First-principles data

[vdW-DF-cx] BaGa2H2 (P-3m1, No. 164), +1.5% uniaxial strain along [0001]: calculated electronic band gap = 0.00 eV
[DFT-PBEsol] antifluorite Mg2Pb: longitudinal sound velocity vl (polycrystalline) = 3.606 km/s, transverse wave speed cT in a polycrystalline solid = 2.065 km/s, θD^el = 229.0 K [observed: Debye temperature = 275 K (from elastic constants, from measured elastic constants)]
[DFT-PBEsol] Hf4ZnSn (C2/m, No. 12), +3% biaxial strain in the (001) plane: D(E) averaged from about 0.2 eV below to about 0.2 eV above EF = 0.457 states/eV per atom, strain energy = 18.68 meV/atom, average in-plane stress (tensile positive) = 5.083 GPa
[LDA (VWN)] BiSbSe3 (R3m, No. 160), +0.5% biaxial strain in the (0001) plane: calculated electronic band gap = 0.00 eV
[PET-OMAD-S+D3(BJ) (machine-learned potential)] NaLiNb2O6 (R3): mean atomic volume = 11.1 Å³ per atom
[DFT-PBEsol] Zr2Au (I4/mmm, No. 139): softest optical mode frequency at q = 0 (negative if unstable) = 91.85 cm⁻¹
[DFT-PBE] BeHg2 (Amm2, No. 38), on the lattice of BeZn2: calculated electronic band gap = 0.00 eV
[DFT-PBEsol] Pb2HfSnO6 (Pmm2, No. 25), +1.6% uniaxial strain along [100]: hole conductivity effective mass (directional harmonic mean) = 0.618 m0, strain energy = 2.246 meV/atom, stress along the uniaxial loading direction (positive for tension) = 3.442 GPa
[DFT-PBEsol] CaCdCl4, isolated sheet: E_vac − E_CBM = 3.87 eV
[DFT-PBEsol] NiCuAl (P3m1, No. 156): mean atomic volume = 12.0 Å³ per atom
[DFT-PBEsol] MnCoSeTe (P3m1): net magnetization = 0.77 μ_B/atom
[DFT-PBEsol] GaAl2PAs2 (P3m1, No. 156), +2% biaxial strain in the (0001) plane, other dimensions held: calculated direct band gap = 1.110 eV
[rev-vdW-DF2] Ge2VSbTe5 (P3m1, No. 156), -1.6% biaxial strain in the (0001) plane: a = 4.093 angstrom, cell length c = 16.92 angstrom, density = 6.466 g/cm³, avg. NN distance rNN = 2.858 angstrom, d_min(Te–first shell) = 2.751 angstrom, longest Te bond length in the first coordination shell = 3.079 angstrom
[PET-MAD-S 1.6 (machine-learned potential)] MoN (P6_3/mmc, No. 194), on the lattice of NbN: G_VRH = 112.9 GPa, VRH-averaged elastic modulus E = 293.5 GPa, c11 = 381.3 GPa, c12 = 163.4 GPa, c13 = 160.3 GPa, c33 = 481.8 GPa [observed: unstrained MoN (P63mc): shear modulus = 190 GPa (ultrasonic sound velocities)]
[DFT-PBEsol] NbTi3O8 (P2/m, No. 10): D(E) averaged from about 0.4 eV below to about 0.4 eV above EF = 0.337 states/eV per atom
[HSE06@PBE] BiSbTe3, isolated sheet, -0.75% uniaxial strain in its plane, at right angles to a shortest lattice vector: calculated electronic band gap = 1.20 eV